Calculated properties

LiMg₅B₁₀C₂ (Amm2) by r2SCAN => density ρ 2.67 g/cc, ΔE vs. competing phases 49 meV atom⁻¹, cohesive energy E_c 5.02 eV/atom, Fermi-level density of states 0.16 per eV per atom
LiPaO3 (Cmcm), element: O by harmonic phonons in HSE06 (as a correction to r²SCAN's) => 1D u_rms (O, 0 K, HSE06) 0.0563 Å, 1D u_rms (O, 298 K, HSE06) 0.083 Å
TlAuSe₂ (I4̄2d) by HSE06 => calculated bandgap 0.00 eV
AlS (P2/m) by r2SCAN => density ρ 2.07 g/cc, ΔE vs. competing phases 40 meV atom⁻¹, cohesive energy E_c 4.27 eV/atom
(100)-oriented Cs₂HgCdF₆ surface (Fm3̄m) by r2SCAN => surface energy γ 0.40 J/m2
low tridymite (SiO₂) (Cc) by HSE06 => calculated minimum direct band gap 7.52 eV [experiment: SiO2 (P42/mnm): optical gap 8.75 eV (single crystal, 290 K, optical absorption threshold)]
InSiPS (Pmn2₁) by HSE06 with spin-orbit coupling where it matters, over all directions => electron band mass 0.42 m_0
Sr₂NiO₃ (Immm) by r2SCAN => G 70 GPa, elastic modulus 175 GPa
(112)-oriented ScZrPd₆ surface (P4/mmm) by r2SCAN => work function 4.56 eV
AlCrMoO6 (P42nm), temperature: 300 by Boltzmann equation in r²SCAN+U (remark: without scattering by spins) => average lattice thermal conductivity at 300 K (r2SCAN+U) 16.7 W/(m K), smallest principal value of the lattice thermal conductivity tensor at 300 K from the Boltzmann transport equation with r²SCAN+U 16.60 W/(m K), κ_lat anisotropy ratio (max/min) at 300 K from BTE calculations using r2SCAN with a Hubbard U correction 1.01
CuTcO₄ (I4̄) by r²SCAN+U => density ρ 3.07 g/cc, ΔE vs. competing phases 34 meV atom⁻¹
Hf2Zr5Ti2O9 (P31m) by r²SCAN+U => calculated bandgap 0.00 eV
Be2BO2(BO3) (Ima2) by r2SCAN => B_0 147 GPa
Sr2Ir (I4/mcm) by a learned potential, harmonic, on a structure that the potential relaxed and DFT didn't => wavenumber of the lowest-lying q = 0 optical phonon computed with an ML potential (negative for an unstable mode) -66 cm⁻¹, highest Γ-point phonon frequency without LO-TO splitting (machine-learning potential) 144 cm⁻¹, minimum phonon frequency over cell-doubling q-points with a machine-learned interatomic potential (negative values denote imaginary frequencies) -58 cm⁻¹, frequency of the most unstable phonon mode with a machine-learned interatomic potential (negative, or 0 if all modes are stable) -66 cm⁻¹, highest phonon frequency from a machine-learned interatomic potential 164 cm⁻¹
Sc3InS6 (R3) by r2SCAN => largest principal value of the r2SCAN BTE lattice thermal conductivity tensor at 300 K 3.15 W/(m K)
Bi2GaS4 (P-4m2) by r²SCAN, for the best-conducting or the mean polarisation => lowest plasmon resonance energy (max-conductivity or avg. polarization) 1.76 eV